trigonal V3Zr3C4 (space group P3m1)
functional: GGA-PBEsol
density: 6.110 g/cm³
mean distance to the nearest neighbour: 2.124 Å
lattice constant a: 3.140 Å
lattice constant c: 15.10 Å
mean distance from the V site to its first shell of neighbours: 2.087 Å

cubic Al2IrLi (space group Fm-3m)
functional: GGA-PBEsol
density: 7.805 g/cm³
mean distance to the nearest neighbour: 2.596 Å
lattice constant a: 5.995 Å
mean distance from the Ir site to its 8 nearest neighbours: 2.596 Å
experiment: a = 6.006 Å (diffraction)

trigonal ordered In0.5Al0.5Sb (space group P3m1)
functional: GGA-PBEsol
density: 5.023 g/cm³
mean distance to the nearest neighbour: 2.710 Å
lattice constant a: 4.470 Å
lattice constant c: 7.360 Å
mean distance from the Sb site to its 4 nearest neighbours: 2.746 Å

trigonal ordered CdS0.5Te0.5 (space group P3m1)
functional: GGA-PBEsol
density: 5.499 g/cm³
mean distance to the nearest neighbour: 2.592 Å
lattice constant a: 4.338 Å
lattice constant c: 7.126 Å
mean distance from the Cd site to its 4 nearest neighbours: 2.668 Å

tetragonal Ti5CN4 (space group I4/m)
functional: r²SCAN
density: 5.290 g/cm³
mean distance to the nearest neighbour: 2.108 Å
lattice constant a: 6.738 Å
lattice constant c: 4.250 Å
mean distance from the Ti site to its 6 nearest neighbours: 2.129 Å

trigonal GeBi4Te7 (space group P-3m1)
functional: rev-vdW-DF2
density: 7.490 g/cm³
mean distance to the nearest neighbour: 3.081 Å
lattice constant a: 4.389 Å
lattice constant c: 23.95 Å
mean distance from the Bi site to its 6 nearest neighbours: 3.174 Å
experiment: density 7.61 g/cm³ (hexagonal), a = 4.36 Å (GeSb4Te7 type, trigonal)

monoclinic W5ZrN6 (space group C2/m)
functional: GGA-PBEsol
density: 14.11 g/cm³
mean distance to the nearest neighbour: 2.085 Å
lattice constant a: 9.817 Å
lattice constant b: 4.189 Å
lattice constant c: 6.359 Å
β of the conventional cell: 99.82 °

cubic TiZrLaKO6 (space group F-43m)
functional: GGA-PBEsol
density: 5.354 g/cm³
mean distance to the nearest neighbour: 2.131 Å
lattice constant a: 8.003 Å
mean distance from the Zr site to its 6 nearest neighbours: 2.060 Å

rhombohedral Al2Ga3N3Sb2 (space group R3m)
functional: GGA-PBEsol
density: 5.521 g/cm³
mean distance to the nearest neighbour: 2.087 Å
lattice constant a: 3.134 Å
lattice constant c: 58.22 Å
mean distance from the N site to its 4 nearest neighbours: 1.931 Å

tetragonal Cu4LaLiGe4 (space group P4mm)
functional: GGA-PBEsol
density: 6.754 g/cm³
mean distance to the nearest neighbour: 2.530 Å
lattice constant a: 4.127 Å
lattice constant c: 9.970 Å
mean distance from the Cu site to its first shell of neighbours: 2.435 Å

tetragonal B3InP4 (space group P-4m2)
functional: GGA-PBEsol
density: 3.939 g/cm³
mean distance to the nearest neighbour: 2.053 Å
lattice constant a: 3.357 Å
lattice constant c: 10.14 Å
mean distance from the In site to its 4 nearest neighbours: 2.463 Å

InGaO2 (space group P-6m2)
functional: PBE+D3(BJ)
density: 6.041 g/cm³
mean distance to the nearest neighbour: 2.049 Å
lattice constant a: 3.308 Å
lattice constant c: 12.56 Å
mean distance from the O site to its 3 nearest neighbours: 2.049 Å

wurtzite ZnSe (space group P63mc)
functional: GGA-PBEsol
density: 5.336 g/cm³
mean distance to the nearest neighbour: 2.442 Å
lattice constant a: 3.982 Å
lattice constant c: 6.544 Å
mean distance from the Se site to its 4 nearest neighbours: 2.443 Å
experiment: density 5.28 g/cm³ (wurtzite), a = 4, c = 6.54 Å (wurtzite, 300 K)

trigonal SnHfSO (space group P3m1)
functional: GGA-PBEsol
density: 7.976 g/cm³
mean distance to the nearest neighbour: 2.464 Å
lattice constant a: 3.272 Å
lattice constant c: 7.753 Å
mean distance from the Sn site to its 6 nearest neighbours: 3.142 Å

orthorhombic WHfO4 (space group Pmn21)
functional: GGA-PBE
density: 9.675 g/cm³
mean distance to the nearest neighbour: 2.020 Å
lattice constant a: 3.032 Å
lattice constant b: 9.820 Å
lattice constant c: 4.915 Å
mean distance from the W site to its 6 nearest neighbours: 2.055 Å

hcp Ni
functional: GGA-PBE
density: 8.943 g/cm³
mean distance to the nearest neighbour: 2.481 Å
lattice constant a: 2.481 Å
lattice constant c: 4.089 Å
shortest distance from Ni to another atom: 2.481 Å
experiment: a = 2.495, c = 4.088 Å (α, hcp, 298 K); Ni (cubic, Fm-3m): density 8.9 g/cm³ (293 K)

orthorhombic ordered Mg0.6Zn0.4S (space group Immm)
functional: GGA-PBEsol
density: 3.605 g/cm³
mean distance to the nearest neighbour: 2.530 Å
lattice constant a: 3.620 Å
lattice constant b: 5.123 Å
lattice constant c: 18.08 Å
mean distance from the S site to its 6 nearest neighbours: 2.560 Å

ilmenite-type SnMgO3 (space group R-3)
functional: GGA-PBE
density: 5.417 g/cm³
mean distance to the nearest neighbour: 2.063 Å
lattice constant a: 5.329 Å
lattice constant c: 14.28 Å
mean distance from the Sn site to its 3 nearest neighbours: 2.058 Å
experiment: a = 5.234 Å (rhombohedral)

LaAu3InAl (space group P2/m)
functional: GGA-PBE
density: 11.16 g/cm³
mean distance to the nearest neighbour: 2.842 Å
lattice constant a: 5.549 Å
lattice constant b: 4.602 Å
lattice constant c: 5.715 Å
β of the conventional cell: 117.3 °

trigonal CuAgPdSb (space group P3m1)
functional: GGA-PBEsol
density: 9.658 g/cm³
mean distance to the nearest neighbour: 2.670 Å
lattice constant a: 3.125 Å
lattice constant c: 8.122 Å
mean distance from the Sb site to its 12 nearest neighbours: 2.923 Å

trigonal NbWS2Se2 (space group P3m1)
functional: PBE+D3(BJ)
density: 7.176 g/cm³
mean distance to the nearest neighbour: 2.478 Å
lattice constant a: 3.286 Å
lattice constant c: 12.34 Å
mean distance from the Nb site to its 6 nearest neighbours: 2.514 Å

monoclinic ordered TiS1.25Te0.25Se0.5 (space group Cm)
functional: r²SCAN
density: 4.082 g/cm³
mean distance to the nearest neighbour: 2.453 Å
lattice constant a: 12.23 Å
lattice constant b: 7.148 Å
lattice constant c: 7.113 Å
β of the conventional cell: 123.5 °

RuCuNi (space group I4mm)
functional: GGA-PBEsol
density: 10.46 g/cm³
mean distance to the nearest neighbour: 2.511 Å
lattice constant a: 2.554 Å
mean distance from the Cu site to its 12 nearest neighbours: 2.575 Å

V2SnPbH2 (space group Pmm2)
functional: GGA-PBEsol
density: 9.185 g/cm³
mean distance to the nearest neighbour: 2.180 Å
lattice constant a: 3.245 Å
lattice constant b: 4.259 Å
lattice constant c: 5.623 Å
mean distance from the Pb site to its 12 nearest neighbours: 2.844 Å

trigonal NbSiC2 (space group P3m1)
functional: GGA-PBEsol
density: 4.975 g/cm³
mean distance to the nearest neighbour: 1.962 Å
lattice constant a: 3.199 Å
mean distance from the Nb site to its 4 nearest neighbours: 2.058 Å

cubic Pd6FeMn (space group Fm-3m)
functional: GGA-PBEsol
density: 11.00 g/cm³
mean distance to the nearest neighbour: 2.714 Å
lattice constant a: 7.677 Å
mean distance from the Pd site to its 12 nearest neighbours: 2.714 Å

TiCo (space group Pm-3m)
functional: GGA-PBEsol
density: 6.995 g/cm³
mean distance to the nearest neighbour: 2.544 Å
lattice constant a: 2.938 Å
mean distance from the Ti site to its 8 nearest neighbours: 2.544 Å
experiment: a = 2.996 Å (CsCl type (B2))

Li2TaNbO6 (space group P4/mmm)
functional: GGA-PBE
density: 5.141 g/cm³
mean distance to the nearest neighbour: 2.129 Å
lattice constant a: 3.958 Å
lattice constant c: 7.913 Å
mean distance from the Li site to its 12 nearest neighbours: 2.799 Å

tetragonal ordered Al0.5Ga0.5P (space group P4/mmm)
functional: GGA-PBEsol
density: 4.051 g/cm³
mean distance to the nearest neighbour: 2.529 Å
lattice constant a: 3.576 Å
lattice constant c: 5.085 Å
mean distance from the P site to its 6 nearest neighbours: 2.533 Å

orthorhombic NbAlPb2O6 (space group Amm2)
functional: GGA-PBEsol
density: 8.624 g/cm³
mean distance to the nearest neighbour: 2.048 Å
lattice constant a: 7.796 Å
lattice constant b: 5.578 Å
lattice constant c: 5.582 Å
mean distance from the Al site to its 6 nearest neighbours: 1.956 Å

trigonal W3TiCN3 (space group P3m1)
functional: GGA-PBE
density: 13.13 g/cm³
mean distance to the nearest neighbour: 2.157 Å
lattice constant a: 2.881 Å
lattice constant c: 11.49 Å
mean distance from the W site to its 6 nearest neighbours: 2.198 Å

trigonal Sn3CGe2 (space group P3m1)
functional: DFT-LDA
density: 6.083 g/cm³
mean distance to the nearest neighbour: 2.393 Å
lattice constant a: 4.018 Å
lattice constant c: 10.03 Å
mean distance from the Sn site to its first shell of neighbours: 2.462 Å